According to PBE, Sc6Al3InN10 (Amm2) has a volume of 10.9 A^3/atom.
At the PBEsol level, a (11-20)-oriented A-lanthana surface (5.9 Å slab) shows a calculated bandgap energy of 2.43 eV. In the lab, bulk La2O3 (P-3m1) shows a band gap of 5.5 eV (optical edge).
At the PBE level, Mg3Zn3GaAl3O12 (Cm) shows an E_f of -2.26 eV/atom.
According to rVV10, moncheite (platinum ditelluride) has a volume of 26.7 A^3/atom. Experimentally, it has a volume of 24.43 Å³/atom (diffraction).
According to PBE+D3, the (001) surface of magnesia (MgO) (12.6 Å slab) has a calculated bandgap energy of 4.05 eV. Experimentally, bulk MgO (rock-salt, Fm-3m) has a band gap of 7.8 eV (approximate).
According to PBEsol, a neutral Pt-on-Ni antisite (site 3 of 3) in PtNi3Si4 (Pm) (32-atom cell) has an average outward relaxation of the first-neighbor shell around the defect of 0.068 Å and a max. displacement of host atoms of 0.114 Å.
According to SevenNet-l3i5 (machine-learned potential), Cd3 Mg1 O8 Zn4 (R-3m) has a ΔH_mix relative to MgZnO2 (R-3m) and CdZnO2 (R-3m) of 30.66 meV per atom.
According to WC, the (100) surface of WTiO4 (Pmma) (3.9 Å film) has a surface formation energy of 0.78 J m-2.
At the r2SCAN level, a (11-20)-oriented C2 Hf1 Si1 surface (P3m1) (6.7 Å slab) shows a surface formation energy of 1.59 J m-2.
At the optB88-vdW level, a (110)-oriented skutterudite rhodium triantimonide surface (16.3 Å slab) (remark: doubtful: it includes the strain energy of another functional's geometry) shows a surface formation energy of 1.03 J m-2.
According to LDA, a 2D sheet of Hf1 Se1 Te1 (P3m1) (3L) has a mean density of states in a window of roughly ±0.2 eV centred on E_F of 0.210 states/eV per atom.
According to PBE, Bi replacing Sn (BiSn) (site 3 of 3) in Si1 Sn1 (Imm2) (-1.2% equibiaxial strain parallel to (001), Bi doping level 6.67%) has a calculated electronic gap between occupied and empty levels of 0.000 eV.
At the r2SCAN level, a 2D sheet of Br2 Cr1 Ga1 S2 (Pmm2) (2L) (remark: doubtful) shows an electron affinity (EA) of 5.44 eV.
According to PBE0@PBE, Ga3Al2BP6 (Cm) has a calculated bandgap energy of 2.56 eV.
According to LDA, a 2D sheet of S3 Se1 W2 (Cm) (layer number N = 1) (remark: doubtful) has an electron affinity (EA) of 3.81 eV.
At the RPBE level, the (10-10) surface of gallium(III) nitride (GaN) (11.0 Å slab) (remark: doubtful: it includes the strain energy of another functional's geometry) shows a surface formation energy of 1.65 J m-2.
According to PBEsol, N replacing O (NO) (site 2 of 2) in STO (SrTiO3) (P4/mmm) (+1% equibiaxial strain parallel to (001), N doping level 5.56%) has a total spin magnetic moment of the cell of 1 μB and a maximum site-projected spin moment of 0.471 μB.
At the LDA level, a 2D sheet of antimony triselenide (Sb2Se3) (Pnma) (2L) shows an electron affinity (EA) of 4.49 eV. Measurements on Sb2Se3 (Pnma) find an electron affinity of 4.15 eV.
According to PET-MAD-S 1.6 (machine-learned potential), C1 Ge4 Sn1 (P3m1) (remark: without LO-TO splitting) has a top zone-centre optical mode of 623 cm-1.
At the r2SCAN level, Zr replacing Ti (ZrTi) in Si4 Ta1 Ti1 (P2/c) (Zr doping level: 25%) shows a mean density of states in a window of roughly ±0.4 eV centred on E_F of 0.256 states/eV per atom.
At the r2SCAN+rVV10 level, a neutral Te-on-Sb antisite defect (TeSb) (site 2 of 4) in Ge2 S3 Sb6 Sn1 Te9 (Cm) (supercell size: 42 atoms) shows a calculated electronic gap between occupied and empty levels of 0.000 eV.
According to LDA, a 2D sheet of S1 Se1 W1 (P-3m1) (3L) (remark: doubtful) has an electron affinity (EA) of 4.54 eV.
According to r2SCAN, the (010) surface of In3GaSb4 (Cm) (6.9 Å film) has an ionization potential of 4.82 eV.
At the SCAN level, Al1 Ga3 Sb4 (P-43m) (remark: doubtful: it includes the strain energy of another functional's geometry) shows a ΔH_mix relative to GaSb (F-43m) and AlSb (F-43m) of 2.777 meV per atom.
At the HSE06 level, Ti replacing Sc (TiSc) in Bi1 Ge1 Sc1 Te4 (R3m) (on 1 of 4 sublattice sites) shows a calculated electronic gap between occupied and empty levels of 0.000 eV, a total spin magnetic moment of the cell of 1 μB and a maximum site-projected spin moment of 0.986 μB.
According to HSE06@PBE, the (10-10) surface of MgCdSe2 (P63mc) (3.7 Å film) has a calculated bandgap energy of 3.06 eV.
At the HSEsol level, a (001)-oriented rock-salt lead(II) telluride surface (9.7 Å slab) shows an electron affinity (EA) of 3.68 eV. Measurements on PbTe (cubic, Fm-3m) find an electron affinity of 4.6 eV (298 K).
At the PBE+D3(BJ) level, a 2D sheet of Hf1 S8 Sn1 Zr2 (Cm) (2L) shows an electron affinity (EA) of 5.62 eV.
According to PBEsol, the (10-10) surface of niobium subcarbide (Nb2C) (P-3m1) (5.4 Å slab) has a ⟨d_NN⟩ of 2.115 Å, a slab thickness between the outermost nuclei of 3.971 Å and a minimum interatomic distance of 2.086 Å.
At the PBE+D3(BJ) level, Ga2 Se1 Te1 (R3m) shows a lattice parameter a of 3.936 Å, a lattice parameter c of 24.16 Å, a theoretical density of 5.318 g/cc, a ⟨d_NN⟩ of 2.512 Å and an average layer spacing d_avg of 8.053 Å.
According to r2SCAN, a (111)-oriented cubic magnesium germanide surface (3.7 Å slab) has an ionization potential of 3.59 eV.
At the PBE level, C replacing Ge (CGe) (site 2 of 6) in Ge2 Si1 Sn1 (Pm) (on 1 of 12 sublattice sites) shows a mean density of states in a window of roughly ±0.4 eV centred on E_F of 0.093 states/eV per atom.